DFT results

Q: What does PBE give for cubic NbN?
A: The atomic volume is 11 Å³ per atom.
As measured, it has a volume of 10.47 Å³/atom (diffraction).

Task: estimate the PET-OMat-S (machine-learned potential) result for NbLaBa2O6 (space group Fm-3m, #225).
Answer: bulk modulus 120 GPa